Relaxed structures from a DFT study of Pt on C's site in Si2CN4 (Aea2)

They can include metastable forms and reference structures, such as a clean host or a free molecule. Learned potentials proposed many of the starting structures, and made any amorphous part.

A periodic cell (C23N96PtSi48), relaxed in r2SCAN:
168
Lattice="0 -13.9259 0 0 0 -14.5487 10.9346 -6.963 -7.2743" pbc="T T T"
N 10.706 -8.648 -21.428
N 10.189 -16.794 -21.069
Si 7.646 -18.239 -19.376
Si 10.313 -16.671 -19.352
Si 8.727 -9.954 -19.432
N 8.304 -8.322 -19.293
C 8.139 -7.132 -19.196
N 7.956 -5.946 -19.046
N 10.512 -15.055 -18.9
N 10.252 -10.259 -18.676
N 8.848 -17.234 -18.64
N 7.497 -10.867 -18.638
Si 8.679 -16.83 -16.972
Si 7.678 -11.184 -16.958
Si 4.991 -9.782 -17.006
Si 10.407 -9.805 -17.017
Si 5.947 -4.175 -16.95
N 5.456 -8.176 -16.792
N 10.707 -8.149 -16.843
N 8.25 -15.212 -16.727
C 8.147 -14.011 -16.719
C 5.475 -6.971 -16.742
N 8.035 -12.81 -16.65
N 5.496 -5.771 -16.63
N 7.48 -17.804 -16.213
N 10.209 -17.15 -16.231
N 6.169 -10.774 -16.224
N 8.911 -10.198 -16.242
N 3.474 -10.075 -16.239
N 4.782 -3.117 -16.225
Si 10.363 -16.753 -14.562
Si 8.76 -9.809 -14.569
Si 3.374 -9.614 -14.585
Si 2.3 -4.063 -14.563
Si 7.619 -18.114 -14.53
Si 4.947 -16.668 -14.549
Si 6.011 -11.081 -14.54
Si 0.572 -10.637 -14.546
N 3.137 -7.967 -14.409
C 3.059 -6.77 -14.434
N 3.028 -5.568 -14.411
N 5.434 -15.075 -14.304
N 10.701 -15.109 -14.333
C 5.496 -13.873 -14.293
N 8.396 -8.177 -14.341
C 8.17 -6.995 -14.304
N 5.565 -12.672 -14.216
N 0.228 -12.241 -14.157
N 7.941 -5.814 -14.204
Pt 0.001 0 -14.029
N 6.114 -17.693 -13.793
N 8.856 -17.145 -13.813
N 7.541 -10.763 -13.807
N 2.073 -10.385 -13.782
N 10.27 -10.157 -13.803
N 4.836 -10.058 -13.801
N 0.747 -4.096 -13.795
N 3.402 -2.978 -13.79
Si 2.209 -10.936 -12.158
Si 8.686 -16.772 -12.145
Si 7.673 -11.125 -12.13
Si 10.418 -9.792 -12.124
Si 4.967 -9.718 -12.117
Si 0.623 -4.219 -12.078
Si 5.954 -4.111 -12.118
Si 3.289 -2.651 -12.102
N 2.631 -12.568 -12.02
N 8.249 -15.156 -11.917
C 8.14 -13.956 -11.907
C 2.795 -13.758 -11.922
N 10.774 -8.158 -11.858
C 5.453 -6.912 -11.86
N 2.978 -14.945 -11.772
N 8.023 -12.756 -11.84
N 5.411 -8.117 -11.822
N 5.493 -5.709 -11.832
C 0.001 -6.964 -11.667
N 0.424 -5.836 -11.629
N 7.496 -17.766 -11.381
N 10.216 -17.083 -11.394
N 6.154 -10.735 -11.395
N 0.684 -10.631 -11.401
N 8.904 -10.175 -11.378
N 3.438 -10.022 -11.363
N 2.087 -3.656 -11.366
N 4.8 -3.077 -11.363
Si 7.654 -18.182 -9.714
Si 4.989 -16.712 -9.675
Si 10.308 -16.672 -9.73
Si 0.528 -11.085 -9.742
Si 5.944 -11.105 -9.733
Si 8.738 -9.896 -9.686
Si 3.257 -9.704 -9.684
Si 2.257 -4.059 -9.697
N 0.229 -12.741 -9.568
C 0.001 0 -9.593
N 10.37 -14.992 -9.485
C 5.46 -13.917 -9.469
N 5.478 -12.712 -9.52
N 7.96 -5.905 -9.494
N 2.686 -5.676 -9.452
N 5.441 -15.117 -9.355
N 8.503 -8.254 -9.355
N 2.899 -8.079 -9.377
C 8.233 -7.08 -9.449
C 2.788 -6.877 -9.445
N 6.153 -17.77 -8.951
N 7.46 -10.811 -8.965
N 2.024 -10.691 -8.968
N 10.203 -10.458 -8.955
N 0.727 -3.739 -8.956
N 8.883 -17.242 -8.944
N 4.766 -10.115 -8.949
N 3.455 -3.083 -8.939
Si 8.635 -16.825 -7.286
Si 7.56 -11.274 -7.312
Si 2.175 -11.077 -7.294
Si 10.363 -10.252 -7.271
Si 4.924 -9.807 -7.266
Si 5.989 -4.22 -7.276
Si 0.572 -4.134 -7.287
Si 3.317 -2.773 -7.256
C 7.877 -14.119 -7.158
N 7.909 -15.321 -7.123
N 7.796 -12.922 -7.145
N 2.538 -12.71 -7.065
C 0 -6.962 -7.083
N 0.234 -5.777 -7.054
C 2.765 -13.892 -7.029
C 5.438 -7.015 -7.02
N 5.498 -5.813 -7.032
N 2.995 -15.073 -6.93
N 5.371 -8.216 -6.943
N 7.533 -17.913 -6.516
N 6.099 -10.831 -6.527
N 0.665 -10.729 -6.529
N 8.862 -10.507 -6.507
N 3.394 -10.124 -6.532
N 2.08 -3.741 -6.54
N 4.823 -3.195 -6.519
Si 3.263 -9.76 -4.855
Si 2.25 -4.112 -4.871
Si 4.981 -16.776 -4.844
Si 5.967 -11.171 -4.843
Si 0.517 -11.093 -4.849
N 5.444 -15.179 -4.556
C 5.481 -13.976 -4.585
C 0 -13.924 -4.61
N 0.16 -12.727 -4.581
N 2.914 -8.128 -4.568
C 2.795 -6.928 -4.633
N 2.684 -5.728 -4.641
N 5.521 -12.771 -4.549
N 6.135 -17.812 -4.09
N 2.031 -10.708 -4.104
N 4.781 -10.153 -4.12
N 0.721 -3.801 -4.119
N 3.438 -3.118 -4.106
Si 0.626 -4.213 -2.456
Si 2.196 -10.989 -2.412
Si 3.282 -2.703 -2.439
N 2.978 -14.979 -2.22
C 2.703 -13.805 -2.176
C 0.001 -6.961 -2.237
N 0.567 -5.893 -2.212
N 2.431 -12.631 -2.081
N 0.731 -10.428 -1.681
N 2.051 -3.641 -1.67

A periodic cell (C23N96PtSi48, charge +2), relaxed in r2SCAN with forces of up to 0.12 eV/Å left:
168
Lattice="0 -13.9259 0 0 0 -14.5487 10.9346 -6.963 -7.2743" pbc="T T T"
N 10.192 -16.846 -21.012
Si 7.675 -18.083 -19.386
Si 8.729 -9.781 -19.379
Si 10.357 -16.654 -19.297
C 8.223 -6.963 -19.162
N 8.339 -8.162 -19.14
N 8.122 -5.763 -19.133
C 10.923 -13.882 -19.021
N 10.734 -15.067 -18.911
N 7.519 -10.775 -18.653
N 10.259 -10.11 -18.651
N 8.846 -17.078 -18.617
Si 7.682 -11.133 -16.972
Si 4.942 -9.835 -16.986
Si 10.409 -9.776 -16.96
Si 6.006 -4.207 -16.971
Si 8.695 -16.76 -16.931
C 8.162 -13.956 -16.697
N 8.04 -12.757 -16.705
N 5.199 -8.199 -16.687
N 10.76 -8.153 -16.68
C 5.411 -7.012 -16.725
C 10.922 -6.96 -16.733
N 5.602 -5.823 -16.7
N 8.274 -15.155 -16.627
N 7.508 -17.78 -16.213
N 10.228 -17.105 -16.216
N 6.167 -10.765 -16.222
N 3.445 -10.292 -16.208
N 8.895 -10.162 -16.226
N 4.803 -3.202 -16.221
Si 3.305 -9.761 -14.563
Si 2.257 -4.102 -14.553
N 0.164 -1.418 -14.608
Si 7.662 -18.113 -14.533
Si 4.967 -16.744 -14.541
Si 10.391 -16.748 -14.543
Si 6.008 -11.111 -14.543
Si 0.505 -10.677 -14.522
Si 8.741 -9.801 -14.549
N 2.894 -8.128 -14.465
C 2.792 -6.926 -14.454
N 2.684 -5.726 -14.416
N 5.337 -15.117 -14.328
N 10.768 -15.131 -14.26
C 5.47 -13.919 -14.325
C 10.929 -13.937 -14.305
N 5.577 -12.72 -14.273
N 8.352 -8.186 -14.269
C 8.188 -6.993 -14.281
N 8.024 -5.8 -14.225
N 6.151 -17.728 -13.786
N 8.872 -17.119 -13.809
N 7.522 -10.774 -13.798
N 2.014 -10.622 -13.778
N 4.787 -10.129 -13.795
N 10.262 -10.15 -13.805
N 0.718 -3.849 -13.776
N 3.437 -3.125 -13.788
Si 8.699 -16.741 -12.149
Si 2.168 -11.064 -12.109
Si 7.667 -11.113 -12.12
Si 4.93 -9.771 -12.111
Si 10.414 -9.791 -12.137
Si 0.558 -4.126 -12.072
Si 5.992 -4.144 -12.107
Si 3.29 -2.779 -12.104
N 2.491 -12.711 -12.004
N 8.315 -15.124 -11.87
C 2.708 -13.895 -11.936
C 8.182 -13.926 -11.876
C 5.439 -6.95 -11.865
C 10.903 -6.974 -11.865
N 2.903 -15.081 -11.845
N 8.052 -12.728 -11.812
N 10.827 -8.177 -11.821
N 5.282 -8.146 -11.85
N 5.59 -5.756 -11.819
N 0.179 -5.734 -11.793
N 7.515 -17.722 -11.369
N 10.232 -17.075 -11.393
N 0.649 -10.719 -11.375
N 6.147 -10.746 -11.377
N 3.412 -10.144 -11.364
N 8.89 -10.129 -11.388
N 2.073 -3.752 -11.364
N 4.8 -3.141 -11.365
Si 10.299 -16.631 -9.755
Si 7.659 -18.084 -9.697
Si 4.952 -16.727 -9.683
Si 0.511 -11.103 -9.693
Si 5.98 -11.097 -9.699
Si 3.244 -9.772 -9.686
Si 8.728 -9.781 -9.718
Si 2.227 -4.132 -9.688
N 10.576 -15.008 -9.453
N 0.149 -12.729 -9.456
C 2.739 -6.953 -9.46
N 5.347 -15.113 -9.397
C 5.49 -13.918 -9.437
N 5.641 -12.721 -9.412
N 2.868 -8.151 -9.426
N 8.541 -8.14 -9.37
C 8.265 -6.965 -9.443
N 2.609 -5.754 -9.439
N 8.034 -5.785 -9.439
N 7.489 -10.694 -8.953
N 10.218 -10.282 -8.96
N 0.7 -3.785 -8.957
N 6.154 -17.725 -8.942
N 8.865 -17.09 -8.936
N 2.029 -10.752 -8.947
N 4.759 -10.14 -8.943
N 3.433 -3.152 -8.946
N 10.77 -19.168 -7.807
Si 8.645 -16.675 -7.27
Si 2.182 -11.129 -7.275
Si 7.643 -11.075 -7.286
Si 10.389 -9.985 -7.292
Si 4.909 -9.789 -7.265
Si 0.54 -4.162 -7.285
Si 6.002 -4.173 -7.27
Si 3.277 -2.822 -7.269
N 8.142 -15.086 -7.074
C 8.118 -13.882 -7.082
N 2.9 -15.135 -6.952
C 2.727 -13.943 -7.013
N 2.55 -12.751 -7.001
N 8.1 -12.678 -7.034
N 5.279 -8.173 -6.97
C 5.465 -6.983 -7.011
N 0.154 -5.779 -7.011
N 5.657 -5.794 -6.986
N 7.519 -17.721 -6.514
N 0.67 -10.765 -6.516
N 6.14 -10.754 -6.523
N 3.4 -10.168 -6.514
N 8.887 -10.126 -6.521
N 2.063 -3.813 -6.54
N 4.794 -3.194 -6.527
Si 4.963 -16.78 -4.859
Si 0.493 -11.133 -4.853
Si 6.001 -11.141 -4.854
Si 2.218 -4.196 -4.879
Si 3.248 -9.827 -4.841
N 5.344 -15.163 -4.55
C 5.49 -13.967 -4.608
N 5.622 -12.768 -4.594
C 2.704 -7.024 -4.591
N 2.588 -5.824 -4.602
N 0.054 -12.733 -4.544
N 2.808 -8.227 -4.507
N 6.152 -17.768 -4.097
N 2.045 -10.86 -4.091
N 4.77 -10.185 -4.105
N 0.706 -3.806 -4.121
N 3.436 -3.22 -4.12
Si 0.597 -4.134 -2.454
Si 3.341 -2.841 -2.47
N 3.127 -15.01 -2.368
Si 2.147 -11.094 -2.412
C 2.675 -13.927 -2.227
C 0.035 -6.907 -2.18
N 0.435 -5.775 -2.107
N 2.054 -12.856 -1.942
N 0.7 -10.474 -1.671
N 2.046 -3.61 -1.658
Pt 0.631 -13.784 -0.639

A periodic cell (C23N96PtSi48, charge -2, atomic moments summing to 1.6 μB), relaxed in r2SCAN with forces of up to 0.11 eV/Å left:
168
Lattice="0 -13.9259 0 0 0 -14.5487 10.9346 -6.963 -7.2743" pbc="T T T"
Pt 10.507 -7.256 -21.291
N 10.254 -17.12 -21.089
Si 8.827 -9.787 -19.592
Si 7.657 -18.211 -19.363
Si 10.378 -16.774 -19.421
N 10.67 -15.137 -19.119
N 7.889 -5.887 -18.97
C 8.129 -7.085 -18.902
N 8.883 -17.195 -18.66
N 7.517 -10.71 -18.691
N 8.316 -8.261 -18.734
N 10.251 -10.3 -18.636
Si 8.734 -16.737 -17.011
Si 7.699 -11.056 -17.04
Si 10.417 -9.809 -17.025
Si 4.973 -9.718 -17.014
Si 5.983 -4.092 -16.96
N 8.374 -15.098 -16.8
C 8.206 -13.9 -16.802
N 10.843 -8.179 -16.775
N 5.336 -8.088 -16.769
N 8.034 -12.708 -16.742
C 5.467 -6.893 -16.729
N 5.587 -5.697 -16.618
N 6.187 -10.681 -16.254
N 3.46 -10.051 -16.255
N 7.505 -17.662 -16.22
N 10.244 -17.105 -16.239
N 8.926 -10.146 -16.222
N 4.782 -3.095 -16.216
Si 7.659 -18.038 -14.556
Si 10.396 -16.727 -14.568
Si 0.601 -11.064 -14.57
Si 6.022 -11.035 -14.583
Si 8.764 -9.761 -14.567
Si 3.313 -9.664 -14.582
Si 4.944 -16.663 -14.54
Si 2.23 -4.039 -14.546
N 3.034 -8.019 -14.355
C 2.899 -6.822 -14.385
N 2.799 -5.624 -14.365
N 5.375 -15.052 -14.277
N 10.754 -15.09 -14.319
C 5.495 -13.853 -14.331
N 0.445 -12.681 -14.347
N 5.626 -12.657 -14.324
N 8.396 -8.126 -14.307
C 8.204 -6.936 -14.334
N 8.011 -5.746 -14.297
N 6.153 -17.655 -13.799
N 8.889 -17.092 -13.802
N 7.537 -10.714 -13.814
N 2.079 -10.547 -13.807
N 4.819 -10.056 -13.824
N 10.269 -10.107 -13.782
N 0.715 -3.868 -13.789
N 3.423 -3.041 -13.783
Si 2.211 -11.036 -12.174
Si 8.723 -16.751 -12.121
Si 7.667 -11.099 -12.144
Si 10.391 -9.762 -12.095
Si 4.943 -9.735 -12.138
Si 0.588 -4.203 -12.105
Si 5.989 -4.106 -12.128
Si 3.279 -2.728 -12.095
N 2.639 -12.653 -11.959
C 10.912 -20.858 -11.869
N 8.291 -15.137 -11.87
C 8.144 -13.941 -11.919
C 2.78 -13.846 -11.898
N 7.985 -12.747 -11.915
C 0.073 -7.016 -11.859
C 5.446 -6.919 -11.9
N 5.566 -5.721 -11.895
N 2.965 -15.032 -11.757
N 5.319 -8.116 -11.844
N 10.706 -8.12 -11.823
N 0.439 -5.869 -11.803
N 7.521 -17.748 -11.381
N 10.245 -17.074 -11.38
N 0.705 -10.72 -11.389
N 6.157 -10.712 -11.413
N 8.894 -10.189 -11.353
N 3.43 -10.089 -11.387
N 2.088 -3.733 -11.358
N 4.806 -3.118 -11.363
Si 5.938 -11.153 -9.765
Si 7.667 -18.17 -9.709
Si 4.977 -16.74 -9.675
Si 10.371 -16.725 -9.693
N 5.345 -12.743 -9.718
Si 0.53 -11.115 -9.729
Si 8.672 -9.909 -9.65
Si 3.261 -9.76 -9.709
Si 2.233 -4.113 -9.689
C 5.38 -13.937 -9.555
C 10.915 -13.907 -9.468
N 0.159 -12.741 -9.464
C 8.099 -7.095 -9.485
C 2.76 -6.936 -9.45
N 7.954 -5.894 -9.509
C 0.027 -0.017 -9.523
N 5.395 -15.131 -9.358
N 10.544 -15.056 -9.445
N 8.195 -8.296 -9.447
N 2.877 -8.138 -9.408
N 2.646 -5.737 -9.427
N 7.46 -10.958 -8.977
N 2.042 -10.74 -8.968
N 4.779 -10.141 -8.973
N 6.164 -17.759 -8.944
N 8.896 -17.232 -8.948
N 10.184 -10.271 -8.908
N 0.717 -3.771 -8.935
N 3.45 -3.15 -8.934
N 7.161 -13.204 -7.384
Si 8.721 -16.903 -7.261
Si 7.511 -11.527 -7.312
Si 2.192 -11.084 -7.29
Si 4.953 -9.816 -7.293
Si 5.987 -4.205 -7.266
Si 0.555 -4.111 -7.262
Si 3.299 -2.793 -7.261
C 7.735 -14.251 -7.189
Si 10.129 -10.259 -7.168
N 8.267 -15.306 -6.955
N 2.939 -15.089 -6.998
C 2.75 -13.899 -7.032
N 2.556 -12.71 -7.003
N 5.35 -8.2 -6.996
C 5.423 -7 -7.044
C 0.004 -6.935 -7.038
N 5.464 -5.794 -7.035
N 0.189 -5.744 -6.969
N 3.409 -10.109 -6.559
N 7.52 -17.901 -6.513
N 6.112 -10.82 -6.547
N 0.68 -10.721 -6.536
N 2.066 -3.744 -6.506
N 4.814 -3.166 -6.522
N 8.895 -11.211 -6.432
N 9.541 -8.881 -6.385
Si 0.535 -11.071 -4.855
Si 6.02 -11.077 -4.851
Si 3.276 -9.733 -4.887
Si 4.97 -16.71 -4.849
Si 2.222 -4.083 -4.825
N 5.365 -15.089 -4.61
C 5.475 -13.886 -4.591
N 0.18 -12.705 -4.594
N 2.897 -8.098 -4.65
C 2.757 -6.901 -4.629
N 2.614 -5.706 -4.551
N 5.582 -12.69 -4.506
N 6.149 -17.704 -4.09
N 2.051 -10.68 -4.13
N 4.785 -10.086 -4.134
N 0.701 -3.738 -4.078
N 3.436 -3.097 -4.099
Si 2.224 -11.005 -2.446
Si 0.553 -4.124 -2.4
Si 3.272 -2.721 -2.424
N 2.948 -15.014 -2.175
C 2.763 -13.823 -2.211
N 2.609 -12.63 -2.213
N 0.35 -5.795 -2.172
N 0.739 -10.599 -1.695
N 2.047 -3.668 -1.67

A periodic cell (C23N96PtSi48, charge -4), relaxed in r2SCAN with forces of up to 0.13 eV/Å left:
168
Lattice="0 -13.9259 0 0 0 -14.5487 10.9346 -6.963 -7.2743" pbc="T T T"
N 10.226 -17.166 -21.08
N 10.176 -8.535 -20.72
Si 9.046 -9.512 -19.642
Si 7.635 -18.1 -19.38
Si 10.389 -16.785 -19.408
C 10.916 -13.967 -19.166
N 10.598 -15.127 -19.148
C 8.121 -6.973 -19.001
N 7.879 -5.787 -19.038
N 8.272 -8.16 -18.864
N 8.853 -17.133 -18.654
N 7.574 -10.662 -18.715
N 10.296 -10.247 -18.615
Si 7.723 -11.05 -17.085
Si 8.725 -16.741 -16.99
Si 10.449 -9.82 -16.993
Si 5.008 -9.747 -17.041
Si 5.972 -4.106 -16.97
N 5.508 -8.127 -16.937
C 8.217 -13.907 -16.794
N 8.082 -12.711 -16.804
C 5.534 -6.929 -16.836
N 8.347 -15.111 -16.715
N 10.83 -8.197 -16.679
N 5.555 -5.725 -16.697
N 6.205 -10.721 -16.266
N 3.481 -10.011 -16.273
N 7.492 -17.694 -16.221
N 10.23 -17.129 -16.231
N 8.935 -10.156 -16.223
N 4.776 -3.123 -16.213
Si 7.644 -18.077 -14.554
Si 10.382 -16.771 -14.567
Si 6.037 -11.085 -14.593
Si 8.772 -9.797 -14.569
Si 3.397 -9.497 -14.595
N 3.721 -7.816 -14.641
Si 4.934 -16.706 -14.523
Si 0.8 -10.846 -14.452
C 3.186 -6.748 -14.475
Si 2.237 -4.072 -14.531
N 5.446 -15.117 -14.286
N 10.736 -15.133 -14.292
C 5.555 -13.916 -14.334
N 5.718 -12.725 -14.343
N 8.415 -8.162 -14.276
C 8.218 -6.974 -14.333
N 8.027 -5.784 -14.325
N 2.703 -5.666 -14.273
N 6.132 -17.736 -13.801
N 8.873 -17.125 -13.794
N 7.556 -10.749 -13.816
N 10.277 -10.154 -13.786
N 4.828 -10.147 -13.84
N 2.021 -9.864 -13.751
N 0.712 -3.886 -13.816
N 3.424 -3.076 -13.79
N 1.369 -12.223 -13.708
Pt 0.622 -14.039 -13.261
Si 2.096 -11.344 -12.333
Si 8.715 -16.769 -12.117
Si 7.68 -11.104 -12.14
Si 4.884 -9.847 -12.149
Si 10.407 -9.783 -12.111
Si 0.59 -4.199 -12.119
Si 5.953 -4.164 -12.12
Si 3.202 -2.682 -12.089
C 2.269 -13.924 -12.014
N 8.333 -15.139 -11.861
C 8.201 -13.939 -11.906
N 8.08 -12.74 -11.896
N 5.292 -8.196 -11.863
N 10.759 -8.142 -11.866
C 5.442 -7.002 -11.896
N 5.604 -5.8 -11.867
N 0.28 -5.839 -11.836
N 2.798 -15.091 -11.711
N 2.658 -12.777 -11.52
N 7.5 -17.747 -11.383
N 10.238 -17.106 -11.366
N 6.168 -10.76 -11.416
N 0.676 -10.718 -11.372
N 3.405 -10.243 -11.442
N 8.902 -10.157 -11.358
N 2.114 -3.874 -11.379
N 4.774 -3.159 -11.383
Si 0.526 -11.15 -9.752
Si 5.97 -11.141 -9.757
Si 3.227 -9.884 -9.807
Si 7.657 -18.103 -9.706
Si 10.408 -16.754 -9.677
Si 4.926 -16.749 -9.713
Si 8.72 -9.819 -9.664
Si 2.234 -4.212 -9.713
N 5.574 -12.766 -9.552
N 10.705 -15.089 -9.452
C 5.432 -13.956 -9.491
C 10.905 -13.897 -9.455
N 2.849 -8.233 -9.524
C 2.728 -7.035 -9.488
C 8.146 -7.008 -9.461
C 0.006 -0.033 -9.47
N 0.084 -12.755 -9.409
N 8.255 -8.207 -9.434
N 2.61 -5.834 -9.373
N 8.016 -5.809 -9.446
N 5.335 -15.152 -9.342
N 6.148 -17.738 -8.955
N 8.887 -17.154 -8.96
N 2.016 -10.783 -8.951
N 7.496 -10.832 -8.992
N 4.752 -10.18 -8.996
N 10.263 -10.075 -8.925
N 0.725 -3.832 -8.934
N 3.438 -3.234 -8.936
Si 8.738 -16.846 -7.266
Si 7.583 -11.26 -7.313
Si 2.177 -11.114 -7.293
Si 4.904 -9.81 -7.33
Si 0.56 -4.162 -7.266
Si 5.975 -4.164 -7.278
Si 3.269 -2.829 -7.285
N 7.603 -12.951 -7.21
Si 10.337 -9.867 -7.172
C 7.981 -14.088 -7.122
N 5.258 -8.168 -7.082
C 5.394 -6.972 -7.082
N 8.318 -15.237 -6.992
N 2.871 -15.127 -7.049
C 2.711 -13.932 -7.046
N 2.545 -12.74 -6.963
C -0.001 -6.98 -7.021
N 0.195 -5.791 -6.953
N 5.512 -5.771 -7.025
N 6.109 -10.755 -6.572
N 3.39 -10.134 -6.558
N 7.495 -17.801 -6.526
N 0.669 -10.752 -6.519
N 8.867 -10.541 -6.54
N 2.064 -3.79 -6.5
N 4.784 -3.159 -6.524
Si 4.934 -16.688 -4.855
Si 6.09 -11.036 -4.871
Si 3.284 -9.77 -4.882
Si 0.544 -11.084 -4.835
Si 2.218 -4.113 -4.818
N 2.929 -8.121 -4.654
N 5.296 -15.062 -4.628
C 0.013 -13.914 -4.603
C 5.487 -13.866 -4.639
N 0.201 -12.724 -4.561
N 5.672 -12.681 -4.594
C 2.768 -6.928 -4.617
N 2.609 -5.734 -4.523
N 4.795 -10.129 -4.153
N 6.126 -17.663 -4.094
N 2.048 -10.682 -4.101
N 0.698 -3.765 -4.077
N 3.418 -3.111 -4.094
Si 2.251 -11.018 -2.406
Si 0.538 -4.096 -2.384
Si 3.267 -2.744 -2.411
N 2.7 -12.643 -2.253
N 2.919 -15.042 -2.161
C 2.796 -13.84 -2.212
N 0.162 -5.741 -2.143
N 0.726 -10.707 -1.665
N 2.061 -3.727 -1.674

A periodic cell (C23N96PtSi48, charge -3, atomic moments summing to 0.9 μB), relaxed in r2SCAN:
168
Lattice="0 -13.9259 0 0 0 -14.5487 10.9346 -6.963 -7.2743" pbc="T T T"
N 10.239 -17.106 -21.09
N 9.84 -8.582 -20.855
Pt 10.928 -6.962 -20.799
Si 8.908 -9.611 -19.637
Si 7.643 -18.13 -19.361
Si 10.374 -16.745 -19.411
N 10.626 -15.09 -19.147
C 8.095 -6.998 -18.951
N 7.866 -5.803 -18.953
N 8.231 -8.188 -18.826
N 8.854 -17.121 -18.655
N 7.552 -10.658 -18.726
N 10.262 -10.215 -18.635
Si 7.714 -11.032 -17.085
Si 8.711 -16.717 -16.992
Si 10.429 -9.786 -17.012
Si 4.995 -9.723 -17.049
Si 5.966 -4.093 -16.968
N 5.464 -8.103 -16.879
C 8.208 -13.884 -16.805
N 8.082 -12.686 -16.806
C 5.501 -6.904 -16.801
N 8.33 -15.088 -16.735
N 10.844 -8.166 -16.717
N 5.529 -5.701 -16.668
N 6.194 -10.703 -16.282
N 3.468 -9.997 -16.281
N 7.486 -17.672 -16.221
N 10.217 -17.095 -16.225
N 8.925 -10.127 -16.234
N 4.769 -3.102 -16.214
Si 7.65 -18.065 -14.56
Si 10.379 -16.748 -14.556
Si 6.033 -11.066 -14.611
Si 8.764 -9.783 -14.574
Si 3.393 -9.529 -14.606
N 3.526 -7.835 -14.573
Si 4.947 -16.689 -14.531
Si 0.719 -10.941 -14.482
Si 2.208 -4.019 -14.535
N 5.667 -12.7 -14.359
C 3.07 -6.731 -14.426
N 5.447 -15.098 -14.269
N 10.738 -15.114 -14.273
C 5.543 -13.896 -14.343
N 8.397 -8.153 -14.272
C 8.21 -6.964 -14.335
N 8.027 -5.772 -14.333
N 2.667 -5.613 -14.238
N 4.838 -10.111 -13.852
N 6.136 -17.722 -13.803
N 8.871 -17.112 -13.79
N 7.55 -10.754 -13.837
N 2.07 -10.11 -13.78
N 10.27 -10.14 -13.796
N 0.695 -3.776 -13.815
N 3.421 -3.032 -13.786
N 1.075 -12.304 -13.578
Si 2.026 -11.276 -12.363
Si 7.66 -11.122 -12.163
Si 4.875 -9.839 -12.153
Si 8.722 -16.775 -12.108
Si 10.39 -9.788 -12.114
Si 5.996 -4.192 -12.13
Si 0.559 -4.143 -12.137
Si 3.288 -2.756 -12.085
C 10.933 -20.886 -11.874
C 8.18 -13.957 -11.905
N 8.031 -12.762 -11.923
C 0.001 -6.963 -11.908
C 5.46 -7.017 -11.9
N 0.311 -5.799 -11.876
N 5.647 -5.822 -11.898
N 8.331 -15.153 -11.83
N 5.282 -8.204 -11.842
N 10.728 -8.149 -11.848
N 3.054 -15.086 -11.668
C 2.845 -13.888 -11.687
N 2.73 -12.695 -11.58
N 3.381 -10.218 -11.452
N 7.518 -17.769 -11.376
N 10.244 -17.113 -11.363
N 6.144 -10.778 -11.435
N 0.672 -10.674 -11.362
N 8.881 -10.186 -11.38
N 2.08 -3.768 -11.381
N 4.805 -3.221 -11.365
Si 5.939 -11.159 -9.774
Si 3.218 -9.851 -9.81
Si 7.675 -18.146 -9.699
Si 4.966 -16.787 -9.693
Si 10.404 -16.768 -9.674
Si 0.506 -11.102 -9.739
Si 8.681 -9.862 -9.688
Si 2.223 -4.168 -9.717
N 5.466 -12.778 -9.612
C 5.429 -13.977 -9.528
N 8.206 -8.253 -9.47
N 2.848 -8.199 -9.524
C 8.133 -7.051 -9.473
C 2.725 -7.001 -9.525
N 2.608 -5.797 -9.457
C 0.002 0 -9.499
N 5.401 -15.18 -9.388
N 10.721 -15.112 -9.427
N 0.094 -12.723 -9.446
N 8.028 -5.849 -9.449
N 8.888 -17.177 -8.953
N 7.465 -10.886 -9.005
N 2.01 -10.761 -8.96
N 4.739 -10.178 -9.007
N 6.165 -17.778 -8.94
N 10.212 -10.142 -8.941
N 0.717 -3.794 -8.949
N 3.447 -3.21 -8.947
Si 8.726 -16.861 -7.262
N 7.39 -13.054 -7.305
Si 7.539 -11.36 -7.33
Si 2.171 -11.102 -7.299
Si 4.901 -9.815 -7.337
Si 5.987 -4.192 -7.258
Si 0.555 -4.138 -7.28
Si 3.283 -2.818 -7.285
C 7.857 -14.153 -7.154
Si 10.206 -9.949 -7.2
N 2.903 -15.113 -7.057
C 2.724 -13.92 -7.059
N 5.266 -8.18 -7.084
C 5.39 -6.984 -7.069
N 8.272 -15.267 -6.962
N 2.54 -12.73 -6.995
C 0 -6.961 -7.03
N 0.196 -5.771 -6.993
N 5.487 -5.783 -6.997
N 6.096 -10.77 -6.577
N 3.384 -10.128 -6.563
N 7.512 -17.848 -6.512
N 8.865 -10.797 -6.499
N 0.664 -10.745 -6.523
N 2.063 -3.772 -6.515
N 4.798 -3.16 -6.529
Si 4.938 -16.688 -4.857
Si 6.059 -11.041 -4.879
Si 3.272 -9.759 -4.889
Si 0.543 -11.096 -4.84
Si 2.212 -4.107 -4.832
N 5.285 -15.058 -4.628
C 5.473 -13.862 -4.627
N 0.204 -12.735 -4.573
N 5.651 -12.675 -4.565
N 2.898 -8.12 -4.649
C 2.752 -6.925 -4.629
N 2.605 -5.729 -4.552
N 4.79 -10.101 -4.161
N 6.129 -17.657 -4.091
N 2.052 -10.697 -4.107
N 0.69 -3.769 -4.088
N 3.416 -3.111 -4.102
Si 2.253 -11.021 -2.416
Si 0.528 -4.113 -2.398
Si 3.259 -2.736 -2.424
N 2.906 -15.033 -2.175
C 2.8 -13.831 -2.198
N 2.727 -12.629 -2.191
C 0.001 -6.959 -2.174
N 0.216 -5.77 -2.15
N 0.719 -10.742 -1.673
N 2.044 -3.703 -1.677
